DFT results

cubic Laves phase yttrium dialuminide was studied in HSE06, where its density of states within about 0.2 eV of the Fermi level equals 0.486 states/eV per atom. Within HSE06+D3, β-gallium selenide (uniaxially strained by -1% along [0001]) is found to have an onset of strong absorption (10 per μm) of 3.615 eV, a reflectance at 589 nm of 22.17 %, a refractive index at 589 nm of 2.779, an extinction coefficient at 589 nm of 0.035, a refractive index at 193 nm of 2.050 and an extinction coefficient at 193 nm of 2.151. Experimentally, unstrained GaSe (phase not stated) has a refractive index of 2.94 (at 589 nm). In2AsSb (space group Ima2) was studied in r²SCAN, where its formation energy equals -0.29 eV per atom. HgZn4S3Se2 (space group No. 44) was studied in PET-OMat-S (machine-learned potential), where its lowest optical phonon at the zone centre (negative if imaginary) equals 28.47 cm⁻¹. Ti8GaC4 (space group No. 87) was studied in PBEsol, where its formation energy equals -0.73 eV per atom. Within BLYP, Rb2Au2SeS5 (space group C2) is found to have a mean electron effective mass of 0.65 electron masses. Sn4Zn2S3Se3 (space group No. 12) (pressurized to 3 GPa) was studied in r²SCAN, where its volume equals 22.1 Å³ per atom. Within HISS, C4H16Cl4FeN2 (space group No. 14) (pressurized to 0.5 GPa) is found to have a net magnetic moment of 0.15 μB per atom. Within r²SCAN, MgZnSnAl2 (space group No. 107) is found to have a volume of 20.5 Å³ per atom. Within PBEsol, Al2IrCrO8 (space group No. 65) (keeping the Sc2IrCrO8 lattice) is found to have a net magnetic moment of 0.20 μB per atom. rhombohedral double perovskite NiLa2MnO6 was studied in optPBE-vdW, where its largest spin moment on one atom equals 2.881 μB. When NiLa2MnO6 (double perovskite) is measured, the ordered moment is 3 μB (ceramic, for Mn, neutron diffraction). Within PET-OMAD-S (machine-learned potential), HfPd3Te2Se6 (space group No. 1) is found to have a volume of 21.6 Å³ per atom. Ag3BiO4 (space group Aem2) was studied in MACE-MPA-0 (machine-learned potential) (remark: doubtful), where its volume equals 15.3 Å³ per atom. Within rev-vdW-DF2, TiTeSe2 (space group Pm) (+1.2% uniaxial strain along [100]) is found to have a calculated band gap of 0.00 eV. Within PBEsol, CdAuF5 (space group No. 2) is found to have a static dielectric constant of 6.2. Within r²SCAN, Fe3Pt2Ni3 (space group No. 160) is found to have a formation energy of -0.05 eV per atom. Within LDA, SrTi2HfO6 (space group No. 123) (pressurized to 4 GPa) is found to have a density of states within about 0.2 eV of the Fermi level of 0.428 states/eV per atom. Within GLLB-SC, BN (space group F-43m) is found to have a mean electron effective mass of 0.39 electron masses. Within PET-OMat-S (machine-learned potential), tungsten (uniaxially strained by -2.25% along [111]) is found to have an energy relative to the unstrained cell of 9.919 meV/atom and a uniaxial stress, positive in tension of -9.089 GPa. A15 V3Au (space group Pm-3n) (+0.5% uniaxial strain along [001]) was studied in MS-PBEl, where its volume equals 14.2 Å³ per atom. As measured, unstrained V3Au (Pm-3m) has a volume of 15.57 Å³/atom (diffraction). Zr3Si2GeN8 (space group No. 8) (pressurized to 10 GPa) was studied in HSE06, where its calculated smallest direct gap equals 1.541 eV and its hole mass (harmonic mean over directions) equals 0.766 m_e. BAl6P2As5 (space group No. 44) (ε_biax = +0.5% in the (001) plane) was studied in r²SCAN, where its lattice constant a equals 3.880 Å, its lattice constant b equals 3.889 Å, its lattice constant c equals 38.83 Å, its density equals 3.452 g/cm³, its mean distance to the nearest neighbour equals 2.372 Å and its shortest distance from Al to its first shell of neighbours equals 2.370 Å. VMo4S4Se6 (space group P3m1) was studied in rev-vdW-DF2, where its density equals 6.011 g/cm³, its mean distance to the nearest neighbour equals 2.481 Å, its lattice constant a equals 3.240 Å, its lattice constant c equals 31.50 Å and its mean distance from the Mo site to its 6 nearest neighbours equals 2.524 Å. Within SevenNet-l3i5 (machine-learned potential), Ti4MnMoNi2 (space group No. 123) is found to have a lowest optical phonon at the zone centre (negative if imaginary) of -36.30 cm⁻¹.